Computed values

We ran DFT-PBEsol on tetragonal Ba2ZrTiO6 in P4mm, #99 and found that its unit-cell edge length a is 5.747 Å, its c is 4.180 Å, its density is 6.130 g/cm³, its mean NN distance is 2.139 Å and its avg. distance from Ba to its 12 NNs is 2.903 Å.
We ran DFT-PBE on AuAg2 in P-3m1 and found that its unit-cell edge length a is 2.938 Å and its c is 7.159 Å.
When 6H-SiC is calculated with DFT-PBEsol, the unit-cell edge length a is 3.079 Å and the c is 15.11 Å. Measurements on it find a = 3.078, c = 15.102 Å (6H, X-ray diffraction).
When hexagonal LiYGa4 in P-6m2, #187 is calculated with DFT-PBE, the unit-cell edge length a is 4.365 Å and the c is 6.901 Å. As measured, LiYGa4 (P-6m2) has a = 4.317, c = 6.872 Å (diffraction).
When tetragonal SnF4 in I4/mmm, #139 (biaxially strained by +0.8% in the (001) plane) is calculated with rev-vdW-DF2, the unit-cell edge length a is 4.157 Å and the c is 7.855 Å. As measured, unstrained SnF4 (tetragonal, I4/mmm) has a = 4.05, c = 7.93 Å.
We ran DFT-PBE on NaAu2 in I41/amd (under -0.5% of biaxial strain in the (001) plane) and found that its unit-cell edge length a is 5.587 Å and its c is 7.989 Å.
We ran DFT-PBEsol on D023 ZrAl3 in I4/mmm, #139 and found that its unit-cell edge length a is 3.985 Å, its c is 17.18 Å, its density is 4.191 g/cm³, its mean NN distance is 2.819 Å and its closest atom–atom distance is 2.818 Å. Experiment gives it a = 4.01, c = 17.29 Å (ZrAl3 type (D0_23)) and a density of 4.1 g/cm³ (tetragonal).
We ran DFT-PBEsol on monoclinic TaNbP2 in Pc, #7 and found that its unit-cell edge length a is 4.689 Å, its cell length b is 4.691 Å, its c is 6.104 Å, its density is 8.998 g/cm³, its mean NN distance is 2.512 Å and its conventional unit-cell parameter β is 112.6 °.
When orthorhombic MoPAs in Cmc21, #36 is calculated with DFT-PBE, the unit-cell edge length a is 3.205 Å, the cell length b is 11.56 Å, the c is 5.176 Å, the density is 6.993 g/cm³, the mean NN distance is 2.372 Å and the closest atom–atom distance is 2.316 Å.
When tetragonal TaAg in P4/nmm, #129 is calculated with DFT-r2SCAN, the unit-cell edge length a is 3.402 Å, the c is 6.122 Å, the density is 13.53 g/cm³, the mean NN distance is 2.794 Å and the closest atom–atom distance is 2.788 Å.
We ran DFT-r2SCAN on substitutional indium on the lead site (InPb) (site 1 of 4) in monoclinic Pb6S5Se in P2/m, #10 (substitution level 1/12) and found that its unit-cell edge length a is 7.339 Å, its cell length b is 4.231 Å, its c is 10.31 Å, its doped-site bond distance d_avg, averaged over the 6 nearest neighbours is 2.801 Å and its volume change per atom is -1.511 %.
We ran DFT-r2SCAN on W substituting for V in VTaC2 in P4/mmm (25% W) and found that its unit-cell edge length a is 3.085 Å, its c is 4.354 Å, its doped-site bond distance d_avg, averaged over the 6 nearest neighbours is 2.198 Å and its volume change per atom is 1.421 %.
We ran DFT-PBE on substitutional titanium on the indium site (TiIn) in orthorhombic YScInN3 in Imm2, #44 (doped at 1 in 5, biaxially strained by -1% in the (100) plane) and found that its unit-cell edge length a is 3.311 Å, its cell length b is 3.347 Å, its c is 14.03 Å, its doped-site bond distance d_avg, averaged over the 6 nearest neighbours is 2.234 Å and its volume change per atom is -0.486 %.
We ran DFT-PBEsol on half-Heusler MnAuSb (remark: not the ground state) and found that its unit-cell edge length a is 6.339 Å. In experiments on it, a = 6.377 Å (C1_b half-Heusler, 298 K).
We ran DFT-PBE on monoclinic SnSiO4 in C2, #5 and found that its unit-cell edge length a is 13.28 Å, its cell length b is 5.080 Å, its c is 9.241 Å, its density is 2.998 g/cm³, its mean NN distance is 1.741 Å and its conventional unit-cell parameter β is 131.5 °.
When Ni substituting for Pt in L12 TiPt3 in Pm-3m (1 in 24) is calculated with DFT-PBEsol, the unit-cell edge length a is 3.887 Å, the doped-site bond distance d_avg, averaged over the 12 nearest neighbours is 2.708 Å and the volume change per atom is -0.866 %.
We ran DFT (LDA) on PdS2 in Pbca and found that its unit-cell edge length a is 5.471 Å, its cell length b is 5.531 Å, its c is 6.943 Å, its density is 5.391 g/cm³, its mean NN distance is 2.155 Å and its closest atom–atom distance is 2.077 Å. Experimentally, it has a = 5.46, b = 5.541, c = 7.531 Å (diffraction, on the paper's own axes) and a density of 4.75 g/cm³.
When Sn3Ge3N8 in P-6 is calculated with DFT-PBEsol, the unit-cell edge length a is 8.411 Å and the c is 3.243 Å.
When zinc-blende InN is calculated with DFT-PBEsol, the unit-cell edge length a is 4.989 Å, the density is 6.891 g/cm³, the mean NN distance is 2.160 Å and the avg. distance from In to its 4 NNs is 2.160 Å. Experimentally, it has a = 4.98 Å (3C, 298 K) and a density of 6.97 g/cm³ (cubic, X-ray).
We ran DFT-r2SCAN on Ga substituting for Ge in Ge2SiN4 in I-42d (1 in 8) and found that its unit-cell edge length a is 6.753 Å, its c is 6.614 Å, its doped-site bond distance d_avg, averaged over the 4 nearest neighbours is 1.914 Å and its volume change per atom is 0.847 %.
When C substituting for N (site 6 of 6) in In2Ga3AlN6 in P3m1 (1 in 24) is calculated with DFT-r2SCAN, the unit-cell edge length a is 3.283 Å, the c is 16.22 Å, the doped-site bond distance d_avg, averaged over the 4 nearest neighbours is 1.990 Å and the volume change per atom is 0.436 %.
We ran DFT-PBE on Ga substituting for Hg (next to 4 S) in Cd4Hg2S3Se3 in P3m1 (25% Ga) and found that its unit-cell edge length a is 4.310 Å, its c is 20.89 Å, its doped-site bond distance d_avg, averaged over the 4 nearest neighbours is 2.507 Å and its volume change per atom is -0.842 %.
We ran DFT-PBEsol on monoclinic NiPd3SiGe3 in Pm, #6 (remark: doubtful: the k-mesh, or the interpolation on it, may be too coarse) and found that its unit-cell edge length a is 5.648 Å and its cell length b is 3.460 Å.
We ran DFT-PBEsol on tetragonal Fe2Co3Ni3 in P4mm, #99 and found that its unit-cell edge length a is 3.487 Å and its c is 6.958 Å.
When orthorhombic PdNiGeSi in Pmm2, #25 is calculated with DFT-PBEsol, the unit-cell edge length a is 3.238 Å, the cell length b is 3.338 Å, the c is 4.963 Å, the density is 8.227 g/cm³, the mean NN distance is 2.434 Å and the closest atom–atom distance is 2.415 Å.
When a slab cut parallel to the (010) plane of PdNiSi2 (~12 Å thick, indexed on the ordered crystal's axes) is calculated with DFT-PBEsol, the unit-cell edge length a is 3.368 Å, the cell length b is 5.351 Å, the mean NN distance is 2.325 Å and the out-of-plane distance between the outermost atoms is 10.51 Å.
When orthorhombic Fe3Co in Pmma, #51 is calculated with DFT-PBEsol, the unit-cell edge length a is 3.958 Å, the cell length b is 2.792 Å, the c is 7.941 Å, the density is 8.569 g/cm³, the mean NN distance is 2.421 Å and the closest atom–atom distance is 2.420 Å.
When As substituting for Si in LaCu2Si2 in I4/mmm (1 in 10) is calculated with DFT-PBEsol, the unit-cell edge length a is 4.113 Å, the c is 9.870 Å, the doped-site bond distance d_avg, averaged over the 5 nearest neighbours is 2.510 Å and the volume change per atom is 0.575 %.
When triclinic SbI3Cl8 in P-1, #2 is calculated with PBE+D3(BJ), the unit-cell edge length a is 7.082 Å, the cell length b is 7.108 Å, the c is 7.679 Å, the density is 3.437 g/cm³, the mean NN distance is 2.450 Å and the mean nearest-neighbour distance of Cl is 2.414 Å. Experimentally, it has a = 7.09 Å (single crystal, single-crystal X-ray diffraction, on the paper's own axes).
We ran DFT-PBEsol on substitutional molybdenum on the tungsten site (MoW) in hexagonal TiWCS in P-6m2, #187 (substitution level 1/8) and found that its unit-cell edge length a is 3.167 Å, its c is 11.36 Å, its doped-site bond distance d_avg, averaged over the 3 nearest neighbours is 2.126 Å and its volume change per atom is -0.004 %.
We ran DFT-PBE on rhombohedral Ag2ClBr in R-3m, #166 and found that its unit-cell edge length a is 4.054 Å, its c is 19.76 Å, its density is 5.864 g/cm³, its mean NN distance is 2.845 Å and its closest atom–atom distance is 2.828 Å.
When substitutional aluminum on the mercury site (AlHg) (next to 1 S and 3 Se) in trigonal HgZn2S2Se in P3m1, #156 (x_Al = 25%) is calculated with DFT-PBE, the unit-cell edge length a is 3.994 Å, the c is 20.15 Å, the doped-site bond distance d_avg, averaged over the 4 nearest neighbours is 2.440 Å and the volume change per atom is -0.836 %.